Computed values

Calculations on rhombohedral MoW₂B₆ (R3̄m) with PET-MAD-S 1.6 (machine-learned potential) yield an incompressibility of 235 GPa.
Calculations on tetragonal ordered CdS₀.₂Se₀.₈ (I4/mmm) with DFT (r2SCAN) yield a heat of formation of -0.67 eV atom⁻¹.
Calculations on wurtzite boron nitride (+0.5% biaxial strain in the (11-20) plane) with non-SCC DFTB (tight binding) yield a strain energy per atom of 0.705 meV/atom and a direction-averaged in-plane stress σip (positive for tension) of 3.501 GPa.
With DFT (PBEsol), we obtain for tetragonal K₂Ba₂BiSb (P4̄m2) (1 + 1 superlattice) an incompressibility of 20 GPa.
With MS-B86bl, we obtain for monoclinic SrCa₅Se₆ (C2/m) a heat of formation of -2.06 eV atom⁻¹.
Calculations on rhombohedral KRhSe₂ (R3m) (-1.5% biaxial strain in the (0001) plane) with rev-vdW-DF2 yield a volume of 23.0 A^3/atom.
With hybrid DFT (HSE06), we obtain for RbO2Cl (C2/c) a volume of 24.9 A^3/atom.
Calculations on monoclinic Cd₂ZnSe₃ (Cc) with PET-OMat-S+D3(BJ) (machine-learned potential) yield a heat of formation of -0.58 eV atom⁻¹.
With DFT (PBEsol), we obtain for rhombohedral CdAlBiS (R3m) a c44 of 16.21 GPa, a ν_VRH of 0.325, a polycrystalline longitudinal sound velocity of 3.618 km s⁻¹, a transverse sound velocity vt of the polycrystalline aggregate of 1.842 km s⁻¹ and a ΘD (elastic) of 201.9 K.
As measured, Sr2PbO4 (Pbam) has an optical gap of 1.75 eV (roughly, at room temperature, by diffuse reflectance, on a powder). With RS-DDH, we obtain for tetragonal Sr₂PbO₄ (strontium orthoplumbate) (I4/mmm) (on the lattice of Sr2GeO4) a calculated Eg^dir of 5.557 eV.
With PBEsol+D3, we obtain for trigonal ZnHg₅Se₄Te₂ (P3m1) (remark: without LO-TO splitting) a top zone-centre optical mode of 205 cm^-1.
With hybrid DFT (HSE06), we obtain for monoclinic PbMg₂ZnSe₄ (Pm) a calculated Eg^dir of 2.325 eV.
Calculations on tetragonal Ag₃AuAl₄ (I4mm) with PET-OMAD-S (machine-learned potential) (remark: doubtful: the cell and its end members may not have kept one structure) yield a ΔE_mix vs. P4/nmm AuAl and P4/nmm AgAl of 2.229 meV/atom.
With DFT (PBEsol), we obtain for rhombohedral Zr₂Si₃C₄Ge (R3m) (at 6 GPa) a lowest q = 0 optical phonon frequency ν_opt (minus sign if imaginary) of 21.67 cm^-1.
In the lab, unstrained Li2Ga (Cmcm) shows a volume of 15.83 Å³/atom (diffraction). Calculations on orthorhombic Li₂Ga (Cmcm) (+1% uniaxial strain along [010]) with DFT (PBEsol) yield a volume of 15.0 A^3/atom.
Calculations on orthorhombic LiHfNO (Pmmn) with MACE-MPA-0+D3(BJ) (machine-learned potential) (remark: doubtful: the cell is unstable against strain in DFT) yield an incompressibility of 157 GPa.
Calculations on SrCaPt2Cd (Imm2) with DFT (PBEsol) yield an average DOS within approximately ±0.2 eV of the Fermi level of 0.433 states/eV per atom, an arithmetic mean of the Voigt and Reuss shear moduli of 30.19 GPa, an E_VRH of 80.11 GPa, a ν_VRH of 0.327, a polycrystalline longitudinal sound velocity of 3.588 km s⁻¹ and a transverse sound velocity vt of the polycrystalline aggregate of 1.820 km s⁻¹.
Calculations on cubic Nb₂CrMn (Fm3̄m) (+1% uniaxial strain along [001]) with DFT (PBEsol) yield a volume of 14.2 A^3/atom.
With BEEF-vdW, we obtain for Nb2Pd2LiAg (Amm2) an average DOS within approximately ±0.2 eV of the Fermi level of 0.831 states/eV per atom.
With DFT (r2SCAN), we obtain for orthorhombic Sn₂PbSiO₈ (Cmmm) a lowest q = 0 optical phonon frequency ν_opt (minus sign if imaginary) of 94.99 cm^-1, a lattice thermal conductivity (κxx + κyy + κzz)/3 at room temperature of 15.27 W/(m K) and a direction-averaged lattice contribution to the thermal conductivity at room temperature with every element isotopically pure of 15.50 W/(m K).
As measured, Co (P63/mmc) has an ordered moment of 1.71 μB (powder, for Co). With DFT (LDA), we obtain for α-cobalt (P6₃/mmc) an average DOS within approximately ±0.2 eV of the Fermi level of 0.820 states/eV per atom, an electron spin polarization in an energy window around EF of -63.56 % and a maximum spin magnetic moment on a single atom of 1.605 μB.
Calculations on tetragonal Ba₃CdN₂O (P4/mmm) with OFR2 (remark: doubtful) yield a direction-averaged hole mass mh (harmonic mean) of 0.634 mₑ.
With HSE06+D3, we obtain for AgNCO (Cmcm) (+1% biaxial strain in the (100) plane) (remark: doubtful: it relaxed to a cell whose proportions differ from the given one's by over 8%) a calculated Eg^dir of 3.691 eV, a strain energy per atom of 0.265 meV/atom and a direction-averaged in-plane stress σip (positive for tension) of 0.275 GPa.
With GW (G0W0@r2SCAN), we obtain for orthorhombic BaCu₂HfS₄ (I222) (+2.4% uniaxial strain along [100], other dimensions held) a calculated Eg^dir of 2.493 eV.